First-principles data

According to HSEsol, B11 AgZr (P4/nmm, tetragonal) has a lattice parameter a of 3.450 Å and a c-axis lattice parameter of 6.544 Å. As measured, AgZr (P4/nmm) has a = 3.468, c = 6.603 Å (diffraction). At the HSE06+D3 level, monoclinic WZnO4 shows an elastic tensor component C33 of 308 GPa, an elastic tensor component C44 of 72.4 GPa and an elastic tensor component C66 of 29.2 GPa.